Calculated properties

## Cu2NiSn (space group Cmcm)
r²SCAN results
remark: doubtful: it includes the strain energy of another functional's geometry
ΔEf: -0.03 eV per atom
measured: Cu2NiSn (alloy, Fm-3m): formation enthalpy = -56.39 kJ/mol, or -0.1461 eV/atom (298 K, tin solution drop calorimetry)

## GST124 (GeSb2Te4), 2D slab
PET-OMat-S (machine-learned potential) results
remark: doubtful: it includes the strain energy of another functional's geometry
ΔEf: -0.10 eV per atom

## rhombohedral NbTaAg2O6 (space group R-3), 1 + 1 superlattice
GGA-PBEsol results
ΔEf: -1.99 eV per atom

## tetragonal CdZnMg4As4 (space group P-4m2), 2 + 2 superlattice
GGA-PBE results
ΔEf: -0.38 eV per atom

## monoclinic niobium diantimonide (NbSb2) (space group C2/m)
DFT-LDA results
remark: doubtful: it includes the strain energy of another functional's geometry
ΔEf: -0.33 eV per atom

## tetragonal SnTaBa2O6 (space group P4/mmm), 1 + 1 superlattice
MACE-MPA-0 (machine-learned potential) results
ΔEf: -2.70 eV per atom

## LaCeCl6 (space group P-6)
GGA-PBE results
ΔEf: -2.36 eV per atom

## ZrSnS2Se2 (space group P2221), 2 + 2 superlattice
GGA-PBE results
ΔEf: -0.72 eV per atom

## TaW3 (space group R-3m)
revPBE results
remark: doubtful: it includes the strain energy of another functional's geometry
ΔEf: -0.06 eV per atom

## stannite-type copper manganese tin selenide
RPBE results
remark: doubtful: it includes the strain energy of another functional's geometry
ΔEf: -0.31 eV per atom

## Ru2Cu (space group P-3m1)
GGA-PBEsol results
ΔEf: 0.21 eV per atom

## GeS2 (space group Ibam)
PBE+D3(BJ) results
ΔEf: -0.39 eV per atom
measured: GeS2 (P21/c): formation enthalpy = -125 kJ/mol (at 298 K, by fluorine bomb calorimetry)